1. Hf3Ti2C2N3 [Imm2]: r2SCAN formation energy -1.61 eV per atom
2. Zr₂TaS₆ [C2/m], two-dimensional crystal, number of layers: 1: r2SCAN (remark: doubtful: it includes the strain energy of another functional's geometry) formation energy -1.57 eV per atom
3. Co₂Ni₂Cu [P3̄m1]: r2SCAN (remark: doubtful: it includes the strain energy of another functional's geometry) formation energy 0.00 eV per atom
4. CsMgAgS₂ [Cmme]: r2SCAN-L formation energy -1.17 eV per atom
5. Sb₃SeS₂ [P1]: rev-vdW-DF2 formation energy -0.19 eV per atom
6. Cd3ZnSTe3 [Amm2]: HSE06 formation energy -0.57 eV per atom
7. α-Si₃N₄: BLYP (remark: doubtful: it includes the strain energy of another functional's geometry) formation energy -0.99 eV per atom; vs expt.: formation enthalpy -828.7 kJ/mol (powder, 298.15 K, fluorine combustion calorimetry)
8. Si7C2Ge5 [C2]: MS2 (remark: doubtful: it includes the strain energy of another functional's geometry) formation energy 0.14 eV per atom
9. V3Te2 [I4/mmm], sheet, 1 layer: MS-PBEl (remark: doubtful: it includes the strain energy of another functional's geometry) formation energy -0.26 eV per atom
10. TiVO₄ [Pmma]: r2SCAN+rVV10 (remark: doubtful: it includes the strain energy of another functional's geometry) formation energy -2.99 eV per atom
11. Ti₂HfMoC₄ [C2/m]: HSE06 (remark: doubtful: it includes the strain energy of another functional's geometry) formation energy -0.75 eV per atom
12. NbRhAs [Pnma]: BEEF-vdW formation energy -0.57 eV per atom
13. Hf₄Fe₄Ir₂Rh₂AlIn₃ [Fmm2]: PET-OMat-S (machine-learned potential) formation energy -0.48 eV per atom
14. Ba₂Sr₂Cu [P4/mmm]: r2SCAN formation energy 0.02 eV per atom
15. ScNbC2 [P63/mmc]: HSE06 (remark: doubtful: it includes the strain energy of another functional's geometry) formation energy -0.63 eV per atom
16. Mg₃Rh₃In [R3̄m]: r2SCAN formation energy -0.52 eV per atom
17. Ti₃MoC₄ [C2/m]: PBEsol formation energy -0.76 eV per atom
18. NbW₂Mo [Fm3̄m]: HSE06 (remark: doubtful: it includes the strain energy of another functional's geometry) formation energy -0.05 eV per atom
19. Ba2Zn3HgAl2Ge2 [C2]: SG4 (remark: doubtful: it includes the strain energy of another functional's geometry) formation energy -0.36 eV per atom
20. NbVSb₄ [Cm]: PBEsol formation energy -0.23 eV per atom
21. Li2TeCl6 [P-31m]: SevenNet-0+D3(BJ) (machine-learned potential) formation energy -1.33 eV per atom
22. Ni₄GeSi₃ [Pmn2₁]: SevenNet-l3i5 (machine-learned potential) formation energy -0.46 eV per atom
23. K₇NaO₄ [Imm2]: PBEsol formation energy -1.04 eV per atom
24. Zr₂Se₃Te [Cc], two-dimensional crystal, number of layers: 1: LDA (remark: doubtful: it includes the strain energy of another functional's geometry) formation energy -1.20 eV per atom